FeNiP2Br2 [Pm], -3.6% equibiaxial strain in (001), other strain components zero by LDA -> density of states within about 0.2 eV of the Fermi energy 0.543 states/eV per atom
4H-Ge by PET-MAD-S 1.6 (machine-learned potential) -> mean atomic volume 23 Å³/atom; vs expt.: Ge (Fd-3m): volume = 22.63 Å³/atom (diffraction)
LuCr4Cd8 [I4/mmm] by PBE -> theoretical band gap on the k-point mesh, which may exceed the true gap (0 if below 0.1 eV) 0.00 eV
PdNi2 [I4/mmm], opposite spins on successive (110) layers by PBE (remark: doubtful) -> density of states within about 0.4 eV of the Fermi energy 1.935 states/eV per atom
Zr10Pb7 [P-31m] by SCAN -> density of states within about 0.4 eV of the Fermi energy 0.623 states/eV per atom
TiPt3Si4 [Pm] by PET-OMAD-S (machine-learned potential) -> E_f -0.7 eV/atom
ZnSiN2 [R3m], +1.5% biaxial strain in the (0001) plane by PBE -> mean atomic volume 11 Å³/atom
TiCoAl2 [Fm-3m], constrained to the FeCoAl2 lattice by PBE -> maximum spin magnetic moment on a single atom 0.619 Bohr magnetons
TiVSi2 [Pmm2], +2.4% equibiaxial strain in (010), other strain components zero by r2SCAN (remark: doubtful) -> elastic strain energy 13.82 meV per atom
Ni4TiGeO8 [F-43m] by r2SCAN -> maximum spin magnetic moment on a single atom 1.660 Bohr magnetons
Sn2GeSiS8 [Cmm2] by PBE (remark: doubtful: it includes the strain energy of another functional's geometry) -> E_f -0.1 eV/atom
ordered Cd0.375Mg0.625S [P3m1] by PET-MAD-S 1.6 (machine-learned potential) -> mean atomic volume 24 Å³/atom
Ga4Al2P3Sb3 [P-4m2], P-4m2 ordering, 22% unlike pairs by PBE -> crystal density 4.360 g/cm³, average nearest-neighbor distance ⟨d_NN⟩ 2.492 Å, a 4.139 Å, c 17.59 Å
MgCdZnTe3 [P3m1], -0.5% biaxial strain in the (0001) plane by PBE -> hole conductivity effective mass (directional harmonic mean) 0.231 mₑ, elastic strain energy 0.357 meV per atom, direction-averaged in-plane stress σ_ip (positive for tension) -0.347 GPa
TiWAl2 [Pmmm] by MS2 -> density of states within about 0.2 eV of the Fermi energy 0.490 states/eV per atom, Fermi-surface average of v_F 4.283 10⁵ m/s
ordered Rb0.5Li0.5Ta0.5Nb0.5O3 [R3m] by PBEsol -> hole conductivity effective mass (directional harmonic mean) 1.551 mₑ, Voigt–Reuss–Hill shear modulus 44.64 GPa, polycrystalline Young's modulus (Hill) 121.1 GPa, Poisson's ratio (Voigt–Reuss–Hill average) 0.356, polycrystalline longitudinal sound velocity 5.776 km s⁻¹
t-Se, +2% equibiaxial strain in (0001), other strain components zero by PBE+D3(BJ) -> theoretical direct gap E_g,dir 0.622 eV; vs expt.: unstrained Se (P3221): smallest direct gap = 1.95 eV (at an unstated temperature)
ScTeCl, ultrathin sheet, uniaxial ε = -2% along the shortest lattice translation by HSEsol -> theoretical band-gap energy 3.0 eV
RbLaS2 [R-3m], +1.2% biaxial strain in the (10-10) plane by HSE06@PBE -> theoretical direct gap E_g,dir 3.814 eV
face-centered cubic Mo by PBEsol -> mean atomic volume 16 Å³/atom; vs expt.: Mo (Im-3m): volume = 15.57 Å³/atom (diffraction)
CuAu-I ordered InGaAs2 [P-4m2], at 6 GPa by LDA (remark: without LO-TO splitting) -> highest phonon wavenumber at q = 0 (without LO–TO splitting) 283 cm^-1
HfNb2CN2 [P-3m1] by MACE-MPA-0 (machine-learned potential) -> mean atomic volume 11 Å³/atom
CdMg3O4 [Cm] by PET-OMat-S (machine-learned potential) -> bulk modulus K 106 GPa
Co3Ru3Ni2 [Pmm2] by PBEsol -> crystal density 10.91 g/cm³, average nearest-neighbor distance ⟨d_NN⟩ 2.488 Å, a 2.549 Å, b lattice parameter 3.548 Å, c 10.05 Å, mean distance between the ruthenium site and the 12 closest atoms 2.525 Å
ordered Sn0.125Si0.875 [P-43m], [110] axis strained uniaxially by +1.5% by LDA -> mean atomic volume 21 Å³/atom
PtS [P4_2/mmc], +1% equibiaxial strain in (100) by GFN1-xTB (tight binding) -> mean atomic volume 19 Å³/atom; vs expt.: unstrained PtS (P42/mmc): volume = 18.36 Å³/atom (diffraction)
hexagonal CdTe [P6_3mc] by MACE-MPA-0 (machine-learned potential) -> lowest optical phonon frequency at Γ (imaginary shown as negative) 27.41 cm^-1
Janus SnSSe, [11-20] axis strained uniaxially by +1.2% by PBEsol+D3 -> hole conductivity effective mass (directional harmonic mean) 0.569 mₑ, elastic strain energy 1.049 meV per atom, axial stress under uniaxial loading (tensile positive) 1.169 GPa
Ba2TiNbO6 [P4/mmm] by SevenNet-0 (machine-learned potential) -> elastic constant C44 82.00 GPa
WCrO4 [P-42_1m], +3% equibiaxial strain in (110), other strain components zero by r2SCAN -> net magnetization 0.0 μ_B/atom
antiperovskite Sc3BIn [Pm-3m] by LDA -> mean atomic volume 19 Å³/atom; vs expt.: volume = 18.96 Å³/atom (diffraction)
TaP [I41md], -2.4% uniaxial strain along [100] by PBEsol -> elastic strain energy 7.815 meV per atom, axial stress under uniaxial loading (tensile positive) -6.785 GPa